Calculated properties

tetragonal copper(I) chloride (P4_2/m) by r2SCAN+rVV10 -> cell volume per atom 19.2 Å3/atom; vs experiment: CuCl (P63mc): volume = 21.25 Å³/atom (diffraction)